zinc-blende BeS (F-43m); GGA-PBEsol; volume 14 Å³ per atom
MoAl₂ (P6/mmm, No. 191); GGA-PBEsol (remark: without LO-TO splitting); top optical phonon 420 cm⁻¹
HfZrTiN3 (I4mm); r²SCAN; energy of formation -1.9 eV per atom
MgZnSSe (P3m1), -1% biaxial strain in the (0001) plane; GGA-PBEsol; lattice constant a 3.928 Å; lattice constant c 6.620 Å; density 3.767 g/cm³; mean distance to the nearest neighbour 2.408 Å; shortest distance from Se to its first shell of neighbours 2.432 Å; longest distance from Se to its first shell of neighbours 2.492 Å
Ca₂PCl (R-3m, No. 166); GGA-PBEsol; lowest optical phonon at the zone centre (negative if imaginary) 95.19 cm⁻¹; mean electronic relative permittivity 5.747; mean lattice thermal conductivity at 300 K 2.414 W/(m K); lattice thermal conductivity across the c axis at 300 K 2.815 W/(m K); lattice thermal conductivity along the c axis at 300 K 1.612 W/(m K); mean lattice thermal conductivity at 300 K with a single isotope of each element 2.457 W/(m K)
Ir2P (Fm-3m); GGA-PBE; volume 15 Å³ per atom [lab value: volume 14.19 Å³/atom (diffraction)]
ordered Ta₀.₅Nb₀.₅C (P-6m2, No. 187); GGA-PBEsol; elastic Debye temperature 502.2 K
zinc monoxide (F-43m, No. 216), at 6 GPa; PBE0@PBE; theoretical band gap 3.3 eV [lab value: ZnO (zinc blende, F-43m) at ambient pressure: band gap 3.27 eV]